compound & space group & functional & volume [Å³ per atom] & measured \\
\hline
GaAsSe4 & I-4 & r2SCAN+rVV10 & 26.7 & - \\
Hf3Al4C6 & R-3m & r2SCAN & 11.9 & - \\
magnesium indium selenide (MgInSe2) & P4/mmm & r2SCAN & 23.1 & - \\
calcium magnesium phosphide (CaMgP8) & C2221 & r2SCAN+rVV10 & 21.2 & - \\
calcium gallate (CaGa2O4) & P21/c & r2SCAN & 13.0 & volume 13.29 Å³/atom (diffraction) \\
CN3ScZr3 & Pm-3m & r2SCAN & 12.2 & - \\
scandium magnesium aluminum carbide (ScMg3Al5C6) & Cm & r2SCANh & 11.6 & - \\
Co8Ni & I4/mmm & r2SCAN & 10.8 & - \\
CaMgHf3C2O3 & R3m & r2SCAN & 12.1 & - \\
Pb4S4SeSr & I4/m & r2SCAN+rVV10 & 27.0 & - \\
AsBeGaTe & P3m1 & r2SCAN+rVV10 & 22.5 & - \\
tantalum molybdenum sulfide (TaMo2S6) & Cmcm & r2SCAN & 19.4 & - \\